Calculations on molybdenum replacing zinc in monoclinic ZnN6 (space group C2, no. 5) (12.5% Mo) with PBEsol (remark: doubtful: differences from other cells or methods may come from unequal k-meshes, smearings or other settings) yield a maximum site-projected spin moment of 0.833 μB.
With PBEsol, we obtain for monoclinic BaCoSO (space group P2_1/m, no. 11) a maximum site-projected spin moment of 1.727 μB. Experimentally, BaCoSO (orthorhombic, BaZnSO type, Cmcm) has an ordered moment of 3.017 μB (single crystal, for Co, 100 K, neutron Laue diffraction refinement).